DFT results

IrSn3S (C2/c, monoclinic) was studied in r2SCAN+rVV10, where its density equals 8.17 g/cm³, its energy above competing phases equals 22 meV/atom and its cohesive energy equals 4.54 eV/atom.
Within HSE06, Bi4Te5S (Cm) is found to have a theoretical least direct gap of 0.71 eV and a theoretical band gap with spin-orbit coupling of 0.00 eV.
Cd3Te2S (Imm2, orthorhombic) was studied in r2SCAN+rVV10, where its density equals 5.56 g/cm³, its energy above competing phases equals 20 meV/atom and its cohesive energy equals 2.60 eV/atom.
CaSiO3 (P212121, orthorhombic) was studied in r²SCAN, where its bulk modulus equals 45 GPa. When CaSiO3 (perovskite, Pm-3m) is measured, the bulk modulus is 232 GPa (X-ray diffraction compression).
Within r2SCAN+rVV10, CsSbTeO6 (Imma, orthorhombic) is found to have a bulk modulus of 135 GPa.
The (221) surface of Ti6AlSb (Pm-3) was studied in r²SCAN, where its work function equals 3.7 eV.
Within HSE06+MBD-FI (on r2SCAN+U+rVV10's structures), CrOF (Pmmn, orthorhombic) (scheme: MBD-FI, parts: layers) is found to have an exfoliation energy in HSE06+MBD-FI of 21.8 meV/Å².
Within r2SCAN+rVV10, PtNb8Se20 (C2/m, monoclinic) is found to have an exfoliation energy of 21.88 meV/Å².
LiFeGe2O6 (C2/c, monoclinic) was studied in r2SCAN+U, where its volume equals 11 Å³ per atom. Experiment gives LiFeGe2O6 (P21/c) a volume of 11.13 Å³/atom (diffraction).
Ir16GaSi15 (Cm, monoclinic) was studied in r²SCAN, where its density equals 13.10 g/cm³, its energy above competing phases equals 8 meV/atom, its cohesive energy equals 6.55 eV/atom and its states at Fermi level equals 0.40 per eV per atom.
Within r2SCAN+rVV10, Hf4RhCu (P4/mmm, tetragonal) is found to have a volume of 18 Å³ per atom.
CaLaMgNbO6 (Pc, monoclinic) (spin-unpolarized) was studied in r²SCAN, where its theoretical band gap equals 4.1 eV.